{"compound": "Ba2SrCa", "space_group": "#216", "method": "DFT-r2SCAN", "theoretical band gap [eV]": 0.00}
{"compound": "GeSi7", "space_group": "#25", "method": "evGW0@r2SCAN", "theoretical smallest direct gap [eV]": 1.284}
{"compound": "Mg2ZnCdTe4", "space_group": "#82", "method": "MACE-MPA-0 (machine-learned potential)", "elastic constant C44 [GPa]": 19.57, "Poisson's ratio (Hill average)": 0.333, "longitudinal speed of sound in a polycrystal [km/s]": 3.468, "transverse speed of sound in a polycrystal [km/s]": 1.735, "elastic Debye temperature [K]": 179.1}
{"compound": "Mg3HgS2Se2", "space_group": "#25", "method": "BLYP", "electron effective mass [electron masses]": 0.20}
{"compound": "Cs5H3F2", "space_group": "#12", "method": "DFT-PBEsol", "remark": "without LO-TO splitting", "highest zone-center phonon [cm⁻¹]": 661}
{"compound": "AgCuIn2", "space_group": "#139", "method": "DFT-r2SCAN", "resistivity times mean free path, ρλ (in the basal plane) [10⁻¹⁶ Ω m²]": 8.455, "resistivity times mean free path, ρλ (along c) [10⁻¹⁶ Ω m²]": 8.705}
{"compound": "La2PAs", "space_group": "#166", "method": "DFT (LDA)", "formation energy [eV per atom]": -1.55}
{"compound": "SrHg2Mg2", "space_group": "#139", "method": "DFT-r2SCAN", "lowest optical phonon at the zone centre (negative if imaginary) [cm⁻¹]": 49.48}
{"compound": "Ca2Cu4Se3S", "space_group": "Cm", "method": "r2SCAN+rVV10", "hole mass (harmonic mean over directions) [m_e]": 0.358, "energy of mixing from CaCu2S2 and CaCu2Se2 in the P-3m1 structure [meV/atom]": 4.148}
{"compound": "HfW", "space_group": "#227", "method": "DFT-r2SCAN", "remark": "without LO-TO splitting", "highest zone-center phonon [cm⁻¹]": 163}
{"compound": "gamma-gallium selenide", "system": "+0.8% uniaxial strain parallel to [11-20]", "experimental value": "unstrained GaSe (P63/mmc): volume 24.13 Å³/atom (diffraction)", "method": "BEEF-vdW", "volume [Å³ per atom]": 27.4}
{"compound": "Sr6HfO8", "space_group": "#225", "method": "DFT-r2SCAN", "density [g/cm³]": 5.314, "mean distance to the nearest neighbour [Å]": 2.343, "lattice constant a [Å]": 10.13, "mean distance from the Hf site to its 6 nearest neighbours [Å]": 2.125}
{"compound": "TlHF2", "space_group": "R-3m", "system": "-0.5% uniaxial strain along [0001]", "method": "HSE06+BSE", "binding energy of the lowest direct exciton [eV]": 1.043, "energy of the lowest bright exciton [eV]": 4.473, "refractive index at 589 nm with excitons": 1.817}
{"compound": "Li2MgGeSeS3", "space_group": "#1", "method": "DFT-r2SCAN", "remark": "doubtful", "hole mass (harmonic mean over directions) [m_e]": 0.798}
{"compound": "SrCaMgSe3", "space_group": "#15", "method": "EV93", "remark": "doubtful", "electron effective mass [electron masses]": 0.44}
{"compound": "Cu2SbTe", "space_group": "#38", "method": "DFT-HSE06", "density of states within about 0.2 eV of the Fermi level [states/eV per atom]": 0.318, "mean Fermi velocity [10⁵ m/s]": 9.505}
{"compound": "YSc3In2N6", "space_group": "#156", "system": "(10-10) biaxial strain, ε = +1.5%", "method": "PET-OMat-S (machine-learned potential)", "volume [Å³ per atom]": 12.8}
{"compound": "Zr8CuAgGa2", "space_group": "#89", "method": "WC", "density of states within about 0.4 eV of the Fermi level [states/eV per atom]": 1.153}
{"compound": "Ta2Nb3V", "space_group": "#166", "method": "TPSS", "remark": "doubtful: it includes the strain energy of another functional's geometry", "formation energy [eV per atom]": 0.12}
{"compound": "CuPt", "space_group": "#123", "method": "MACE-MPA-0 (machine-learned potential)", "remark": "without LO-TO splitting", "highest zone-center phonon [cm⁻¹]": 200}
{"compound": "Sc3ZnC", "space_group": "#176", "method": "revTPSS", "density of states within about 0.2 eV of the Fermi level [states/eV per atom]": 0.722}
{"compound": "BaCo2SbAs", "space_group": "#107", "method": "DFT-r2SCAN", "density of states within about 0.2 eV of the Fermi level [states/eV per atom]": 0.887}
{"compound": "CsAgPo", "space_group": "P4/nmm", "system": "+1% biaxial strain in the (001) plane", "method": "DFT-PBEsol", "remark": "without LO-TO splitting", "highest zone-center phonon [cm⁻¹]": 92}
{"compound": "Heusler ZrAu2In", "experimental value": "volume 19.05 Å³/atom (diffraction)", "method": "SevenNet-l3i5 (machine-learned potential)", "volume [Å³ per atom]": 20.0}